First-principles data

GaAlNAs (R3m), (11-20) surface, 3.6 Å film; GGA-PBE; VBM depth below vacuum 5.59 eV
AlInO3 (P63/mmc), (10-10) surface, 11.4 Å film; GGA-PBE; surface formation energy 0.89 J/m^2
WMoN (R3m), (11-20) surface, 4.3 Å film; GGA-PBEsol; DOS within ~0.2 eV of EF 0.797 states/eV per atom
WSiC2 (R3m); PET-OMat-S (machine-learned potential); mean atomic volume 11.7 A^3/atom
AlInPAs (Pm); PBE0 (remark: doubtful: it includes the strain energy of another functional's geometry); E_mix (ref. In₂PAs and Al₂PAs, both Pm) 10.78 meV/atom
MgZn7O8 (P3m1), Fe substituting for Zn (site 7 of 7), 1 in 21; GGA-PBEsol; cell parameter a 3.242 Å; lattice constant c 20.79 Å; avg. dopant–NN distance (4 neighbors) 1.952 Å; change in average atomic volume 0.278 %
WMo₃SeTe₇ (Pm), 2D sheet, thickness 1 layer; vdW-DF-cx (remark: doubtful); electron work function 4.57 eV
TiGeSi (P2₁/c), (010) face, t_film = 9.8 Å; r²SCAN; electron work function 4.02 eV
Sc₂GaAlO₆ (R3); GGA-PBE; electron band mass 0.61 m_0
MnGe (P2₁3); DFT-LDA; DOS within ~0.2 eV of EF 0.853 states/eV per atom; DOS spin polarization near EF 5.50 %; largest atomic spin magnetic moment 1.856 Bohr magnetons [measured: ordered moment 1.81 μB (B20, for Mn, neutron powder diffraction)]
Ti₂MoAl (Fm-3m), Mo_{Ti}⁰ defect, 32-atom supercell; GGA-PBEsol; average displacement of first-nearest-neighbor atoms away from the defect site -0.028 Å; maximum host-atom displacement 0.040 Å
Ni2GeSi (Pmn21); GGA-PBEsol; cell parameter a 3.363 Å; b lattice parameter 5.257 Å; lattice constant c 5.641 Å; density 7.263 g/cm³; average nearest-neighbour interatomic distance 2.295 Å; shortest nearest-neighbor distance 2.256 Å
NiPS3 (C2/m), neutral C interstitial, 30-atom cell; rev-vdW-DF2; maximum host-atom displacement 1.515 Å
Nb₄CN₂ (I-4m2), (100) face, t_film = 6.6 Å; GGA-PBEsol; electron work function 3.43 eV
LiNbO3-type MgSiO₃; SevenNet-l3i5+D3(BJ) (machine-learned potential); formation enthalpy -2.72 eV/atom [measured: MgSiO3 (I): formation enthalpy -1548.9 kJ/mol (298.15 K, HF solution calorimetry)]
TiAsCl, sheet; HSE; calculated largest gap near EF 1.327 eV; calculated gap between the highest occupied and lowest unoccupied levels 1.327 eV